CGeSn2 (P-4m2, no. 115) was studied in PBE, where its volume equals 22.5 Å³ per atom.
Within SevenNet-l3i5 (machine-learned potential), rock-salt columbium carbide (Fm-3m, no. 225) is found to have a volume of 11.4 Å³ per atom. As measured, it has a volume of 11.16 Å³/atom (diffraction).
Within PBEsol, dhcp Al (P63/mmc) is found to have a volume of 16.2 Å³ per atom. As measured, Al (Fm-3m) has a volume of 16.41 Å³/atom (diffraction).
Within rVV10, MoTe4Zr (P2_1/m, no. 11) is found to have a volume of 28.8 Å³ per atom.
Within PBEsol, Mo3Te3Tl (P6_3/m, no. 176) is found to have a volume of 25.1 Å³ per atom. When it is measured, the volume is 25.20 Å³/atom (diffraction).
Within MACE-MPA-0+D3(BJ) (machine-learned potential), Al4MgO8Zn (F-43m, no. 216) is found to have a volume of 9.5 Å³ per atom.
Within PBE+D3(BJ), PbSeTeZn (R3m, no. 160) is found to have a volume of 31.2 Å³ per atom.
Within PET-OMAD-S (machine-learned potential), As4Mo5 (I4/m, no. 87) is found to have a volume of 16.5 Å³ per atom.
BO2SSc (Cc, no. 9) was studied in PBE, where its volume equals 12.7 Å³ per atom.
GaIn2O6Sc (R3, no. 146) was studied in PBE, where its volume equals 12.1 Å³ per atom.
Within SevenNet-0 (machine-learned potential), GaIn2P3 (Imm2, no. 44) is found to have a volume of 24.4 Å³ per atom.
GePdRuSi (P2_1, no. 4) was studied in PBEsol, where its volume equals 13.8 Å³ per atom.
Within PBE, rutile vanadium(IV) oxide (P4_2/mnm, no. 136) is found to have a volume of 9.9 Å³ per atom. When it is measured, the volume is 9.77 Å³/atom (diffraction).
Within r2SCAN, C3Ge (P-4m2, no. 115) is found to have a volume of 8.6 Å³ per atom.
TaWMo (Fmm2) was studied in PBEsol, where its volume equals 16.1 Å³ per atom.
Within PBE, Br2CuO2Sr2 (I4/mmm, no. 139) is found to have a volume of 21.9 Å³ per atom. As measured, it has a volume of 19.50 Å³/atom (diffraction).
Within SevenNet-l3i5 (machine-learned potential), CuCrSe2 (copper chromium diselenide) (R3m, no. 160) is found to have a volume of 19.5 Å³ per atom. Measurements on it find a volume of 18.89 Å³/atom (diffraction).
Pb3Se2SnTe2 (I4/mmm, no. 139) was studied in SevenNet-l3i5 (machine-learned potential), where its volume equals 32.2 Å³ per atom.
Within PBE, C54-titanium disilicide is found to have a volume of 14.2 Å³ per atom. Experimentally, TiSi2 (Fddd) has a volume of 14.14 Å³/atom (diffraction).
Within r2SCAN+rVV10, rosiaite (lead metaantimonate) is found to have a volume of 14.5 Å³ per atom. In experiments on it, the volume is 14.49 Å³/atom (diffraction).
Al2GaInO6 (R3, no. 146) was studied in LDA, where its volume equals 9.5 Å³ per atom.
Within SevenNet-l3i5 (machine-learned potential), wolframite-type ScTaO4 (P2/c) is found to have a volume of 12.0 Å³ per atom.
Within LDA, 3R-moly disulfide (R3m, no. 160) is found to have a volume of 16.9 Å³ per atom. Measurements on it find a volume of 17.73 Å³/atom (diffraction).
4H-gold (P6_3/mmc, no. 194) was studied in PET-OMat-S (machine-learned potential), where its volume equals 18.0 Å³ per atom. In experiments on Au (Fm-3m), the volume is 16.96 Å³/atom (diffraction).
Within SevenNet-0+D3(BJ) (machine-learned potential), LiBiO3 (lithium bismuthate) (R-3c, no. 167) is found to have a volume of 12.3 Å³ per atom.
Within r2SCAN, γ-Ca3O8P2 is found to have a volume of 11.4 Å³ per atom. Measurements on it find a volume of 11.42 Å³/atom (diffraction).
As2Ca3O8 (R-3m, no. 166) was studied in PBEsol, where its volume equals 12.6 Å³ per atom.
Within PET-MAD-S 1.6+D3(BJ) (machine-learned potential), 1T-SSeSn is found to have a volume of 24.4 Å³ per atom.
Within MACE-MPA-0 (machine-learned potential), Hf2Zr2SiN3 (C2/m) (remark: doubtful) is found to have a volume of 13.6 Å³ per atom.
Ge2O6Sn (C2, no. 5) was studied in PBE, where its volume equals 15.4 Å³ per atom.
Within r2SCAN, AuI3Rb (C2/m, no. 12) is found to have a volume of 42.2 Å³ per atom. Measurements on AuI3Rb (C2/m) find a volume of 40.85 Å³/atom (295 K, diffraction).
Within GFN1-xTB (tight binding), Al2AsIn2P3 (Cm, no. 8) is found to have a volume of 23.6 Å³ per atom.